tetragonal tungsten trioxide [P4/ncc] by GGA-PBE (remark: doubtful) => cell parameter along the c axis 8.033 Å, shortest W–X distance (X any atom) 1.751 Å; vs measured: a = 5.288, c = 7.863 Å (diffraction)
YSi2NbO8 [I-4], -0.75% biaxial strain in the (100) plane by GGA-PBEsol => cell parameter along the c axis 10.52 Å, theoretical density 5.163 g/cm3, average nearest-neighbor distance 1.738 Å, minimum distance from Si to its nearest neighbors 1.653 Å, maximum first-shell Si–neighbour separation r_max 1.664 Å, lattice strain Δd/d0 of the (100) planes 0.625 %
KO3Br [R3m], [1-100] axis strained uniaxially by +2.4% by GGA-PBE (remark: doubtful) => cell parameter along the c axis 8.715 Å; vs measured: unstrained KO3Br (R3m): a = 6.011, c = 8.152 Å
minium (red lead), [100] axis strained uniaxially by -2% by GGA-PBEsol => cell parameter along the c axis 6.660 Å, theoretical density 8.789 g/cm3, average nearest-neighbor distance 2.189 Å, minimum distance from O to its nearest neighbors 2.148 Å, maximum first-shell O–neighbour separation r_max 2.345 Å, mean transverse normal strain 0.976 %; vs measured: unstrained Pb3O4 (minium, P42/mbc): density 9100 kg/m³, or 9.1 g/cm³; unstrained Pb3O4 (tetragonal, P42/mbc): a = 8.806, c = 6.564 Å
NaLiTaVO6 [R3], (11-20) biaxial strain, ε = -2.4% by DFT-LDA => cell parameter along the c axis 13.04 Å, theoretical density 5.963 g/cm3, average nearest-neighbor distance 1.864 Å, minimum distance from V to its nearest neighbors 1.717 Å, maximum first-shell V–neighbour separation r_max 1.775 Å, lattice strain Δd/d0 of the (11-20) planes 2.162 %
Co3Ni3Sb2 [P4mm], [100] axis strained uniaxially by -0.5% by GGA-PBEsol => cell parameter along the c axis 7.328 Å, theoretical density 10.11 g/cm3, average nearest-neighbor distance 2.571 Å, minimum distance from Co to its nearest neighbors 2.560 Å, maximum first-shell Co–neighbour separation r_max 2.601 Å, mean transverse normal strain 0.165 %
GaVCGe [P3m1] by GGA-PBEsol => cell parameter along the c axis 13.78 Å, theoretical density 5.631 g/cm3, average nearest-neighbor distance 2.095 Å
CrSi2-type tantalum digermanide, (10-10) biaxial strain, ε = -4.5% by r²SCAN => cell parameter along the c axis 6.439 Å, theoretical density 11.99 g/cm3, average nearest-neighbor distance 2.559 Å, minimum distance from Ta to its nearest neighbors 2.573 Å, maximum first-shell Ta–neighbour separation r_max 3.007 Å, lattice strain Δd/d0 of the (10-10) planes 2.932 %; vs measured: unstrained TaGe2 (CrSi2 type, P6222): c = 6.737 Å, density 11.28 g/cm³ (pycnometric)